First-principles data

| compound | symmetry | case | method | remark | top zone-centre optical mode [cm-1] | experiment |
|---|---|---|---|---|---|---|
| B11 TiAu | P4/nmm | - | PBEsol | without LO-TO splitting | 290 | - |
| elpasolite AgCs2SbCl6 | - | +3% biaxial strain parallel to (001) | PBEsol | without LO-TO splitting | 263 | unstrained AgCs2SbCl6 (Fm-3m): highest zone-centre phonon = 288 cm⁻¹ (powder, Raman) |
| AlTlPAs | P3m1 | - | PET-OMat-S (machine-learned potential) | without LO-TO splitting | 356 | - |
| Ga8P7Sb | Cm | - | GFN1-xTB (tight binding) | without LO-TO splitting | 338 | - |
| rock-salt ZrC | Fm-3m | - | PBEsol | without LO-TO splitting | 442 | zone-centre TO phonon = 13 THz, or 434 cm⁻¹ (zone-centre optical mode, TO and LO not distinguished) |
| TiSe2 | - | atomically thin sheet, -3% in-plane biaxial strain | PBEsol | without LO-TO splitting | 328 | - |
| Mo3WS8 | Cm | - | PET-OMat-S+D3(BJ) (machine-learned potential) | without LO-TO splitting | 461 | - |
| B2 TaRu | Pm-3m | - | LDA | without LO-TO splitting | 142 | - |
| K2TaNbO6 | P4/mmm | - | MACE-MPA-0 (machine-learned potential) | without LO-TO splitting | 831 | - |
| zinc-blende GaN | F-43m | +0.5% uniaxial strain parallel to [111] | MACE-MPA-0 (machine-learned potential) | without LO-TO splitting | 497 | unstrained GaN (F-43m): highest zone-centre phonon = 552 cm⁻¹ |
| TaLuO4 | P-4m2 | - | PET-OMat-S (machine-learned potential) | without LO-TO splitting | 658 | - |
| Ge2SiC | Pmm2 | +2% uniaxial strain parallel to [010] | WC | without LO-TO splitting | 764 | - |
| rhombohedral GeSe | R3m | biaxially strained by +2% in the (0001) plane, cell otherwise fixed | PBEsol | without LO-TO splitting | 118 | unstrained GeSe (gamma, hexagonal layered, P63mc): highest zone-centre phonon = 269 cm⁻¹ (Raman spectroscopy) |
| β-tin Ge | I41/amd | - | PET-OMAD-S (machine-learned potential) | without LO-TO splitting | 172 | Ge (diamond, Fd-3m): highest zone-centre phonon = 300.7 cm⁻¹ (single crystal, 298 K, Raman scattering) |
| Pt3PdGeSi3 | Pm | - | PET-OMat-S (machine-learned potential) | without LO-TO splitting | 378 | - |
| PdNiZnAg | Cm | - | SevenNet-l3i5 (machine-learned potential) | without LO-TO splitting | 222 | - |
| SnAl | P-6m2 | - | LDA | without LO-TO splitting | 233 | - |
| CoAg2Al3 | P3m1 | - | MACE-MPA-0 (machine-learned potential) | without LO-TO splitting | 293 | - |
| rhombohedral double perovskite TaBiBa2O6 | - | +0.8% biaxial strain parallel to (0001) | SevenNet-0+D3(BJ) (machine-learned potential) | without LO-TO splitting | 748 | - |
| MoLaP3 | Ama2 | - | SevenNet-0 (machine-learned potential) | doubtful: it relaxed to a cell whose proportions differ from the given one's by over 8%; without LO-TO splitting | 388 | - |
| BaLaCu2O6 | P4/mmm | - | PBE | without LO-TO splitting | 502 | - |
| HgPbSe2 | - | atomically thin sheet, -0.75% in-plane biaxial strain | r2SCAN | without LO-TO splitting | 167 | - |
| MnLi2N2 | P-3m1 | - | r2SCAN | without LO-TO splitting | 688 | - |
| Ga3AsSb2 | I-4m2 | using the In3AsSb2 cell parameters | PBEsol | without LO-TO splitting | 188 | - |
| Sc2InGaSe6 | P-3m1 | - | r2SCAN | without LO-TO splitting | 328 | - |
| WNb2Zr3N6 | Cmmm | - | PET-OMat-S (machine-learned potential) | without LO-TO splitting | 538 | - |
| cubic TiPbO3 | Pm-3m | - | LDA | without LO-TO splitting | 509 | TiPbO3 (tetragonal, P4mm): highest zone-centre phonon = 794 cm⁻¹ (single crystal, A1(LO3) mode, Raman) |
| HfTaSe4 | - | sheet, -3% biaxial strain in its plane | PET-OMat-S (machine-learned potential) | without LO-TO splitting | 253 | - |
| AsPN2Cl4 | Cm | - | PET-OMat-S+D3(BJ) (machine-learned potential) | without LO-TO splitting | 1080 | - |
| AlScN2 | P4/mmm | - | PET-OMat-S (machine-learned potential) | without LO-TO splitting | 630 | - |
| Pb2SeTe | P4/mmm | -0.75% uniaxial strain parallel to [110] | GFN1-xTB (tight binding) | without LO-TO splitting | 98 | - |
| Al4As3P | P-43m | - | r²SCAN+D3(BJ) | without LO-TO splitting | 408 | - |